First-principles data

crystal, space group, case, theory, remark, result, expt.
MgV₃O₈, P2₁/c, -, r2SCAN+U, the magnetic order is undecided, net moment 0.08 μB per atom, -
quadruple perovskite PrCu₃Mn₄O₁₂, -, -, r²SCAN, -, energy of formation -1.90 eV per atom, -
Ta₃Be₂, P4/mbm, -, r²SCAN, -, density 13.24 g/cm³; energy above competing phases -4 meV/atom; cohesive energy 6.50 eV/atom; states at Fermi level 0.69 per eV per atom, density = 13.27 g/cm³ (X-ray density)
AuGeTe, P2₁3, -, r2SCAN+rVV10, -, density 9.48 g/cm³; energy above competing phases 17 meV/atom; cohesive energy 3.47 eV/atom; states at Fermi level 0.42 per eV per atom, -
Cd4TeS3, Pmn21, -, HSEsol, -, computed band gap 1.84 eV, -
BiGe4Te5, R-3m, -, G0W0@r2SCAN, -, narrowing of the bands at the Fermi level by G0W0 from r2SCAN -3 %; occupied bandwidth by G0W0 from r2SCAN 9.51 eV; quasiparticle weight Z at the Fermi level by G0W0 from r2SCAN 0.749, -
BaW₂O₆, C2/m, -, r2SCAN+U, -, computed band gap 1.85 eV, -
ordered PrTe₀.₅S₀.₅, R3m, -, r2SCAN+rVV10, 4f moments left out, net moment 0.00 μB per atom, -
Ba3Sc4O9, R-3m, -, PBE0, -, computed band gap 5.71 eV, -
perovskite KUO₃, -, -, r2SCAN+U, -, largest atomic moment 0.93 μB; magnetisation 0.00 T; lead of parallel spins over the best other order -16 meV per magnetic atom, "ordered moment = 0.2 μB (for U, roughly, at a low temperature, by neutron diffraction, on a powder)"
LaV₃O₉, P2₁/m, -, r²SCAN, -, bulk modulus 74 GPa, -
Fe₃CoB₄, Pm, "double counting: fixed, bands: r2scan, kelvin: 1200", "r2SCAN+DMFT at 1200 K with a fixed double counting, paramagnetic, with an assumed rate for phonons", -, paramagnet's resistivity at 1200 K by DMFT 163 μΩ cm; paramagnet's Seebeck coefficient at 1200 K by DMFT 35 μV/K, -
CdSiSb₂(211) surface, I4̄2d, -, r2SCAN+rVV10, -, surface energy 0.70 J/m², -
HoPd₅As, P4/mmm, -, r²SCAN, -, bulk modulus 149 GPa, -
CuGaTeS, Cc, (20-1) surface, r²SCAN, -, surface energy 0.41 J/m², -
KGaPH, P3m1, -, HSE06, -, computed least direct gap 2.84 eV, -
lanthanum nickel carbide, Amm2, -, r²SCAN, -, computed band gap 0.00 eV, "band gap = 0 eV (a metal, no gap)"
Mg₂Sn₃O₈, P6₃mc, -, r2SCAN+U with the gap of HSE06, -, shortest wavelength at which a waveguide's dispersion is anomalous 633 nm, -
orthorhombic silicon diselenide, -, -, HSE06, -, computed least direct gap 2.86 eV, -
Mg4Al6O13, I-43m, -, r2SCAN+rVV10, -, shear modulus 50 GPa; Young's modulus 131 GPa, -
pyrite-type zinc diselenide, Pa3̄, "bands: hse06, direction: fastest, kelvin: 300, field: 100, length: 50, deformation: 0.5", "ensemble Monte Carlo (on r2SCAN's valleys corrected by HSE06, with an input set by hand)", "with an input chosen by hand, with couplings borrowed from higher states", electron mobility along the field by Monte Carlo 95 cm²/(V s), -
Sn₃SbTe₂, Pnma, -, r²SCAN, -, volume 31.0 Å³ per atom, -
GdCdSn, P6̄2m, -, r²SCAN, -, shear modulus 26 GPa; Young's modulus 69 GPa, -
strontium lutetium oxide, Cmcm, -, r²SCAN, -, density 8.45 g/cm³; energy above competing phases 33 meV/atom; cohesive energy 6.72 eV/atom, -
Sc₄V₂O₉, P3̄c1, -, HSE06, -, computed band gap 2.56 eV, -
Ba₉In₃O₂, P3̄m1, -, r²SCAN, the magnetic order is undecided, net moment 0.16 μB per atom, -
Bi₄Al₂S₉, P3̄c1, -, HSE06+D3, -, energy of formation -0.60 eV per atom, -
GaGe2As, I-42d, -, HSE06, -, computed least direct gap 0.64 eV, -
Ba₄GaI₃, C2/m, -, r2SCAN+rVV10, -, density 4.80 g/cm³; energy above competing phases 11 meV/atom; cohesive energy 3.37 eV/atom; states at Fermi level 0.35 per eV per atom, -
ZrP2, Pnma, -, r²SCAN, -, computed band gap 0.00 eV, -
potassium perrhenate, I4₁/a, -, r2SCAN+rVV10, -, bulk modulus 30 GPa, bulk modulus = 18 GPa
YPdGa, Pnma, -, PBEsol, -, density 7.70 g/cm³; states at Fermi level 0.60 per eV per atom, -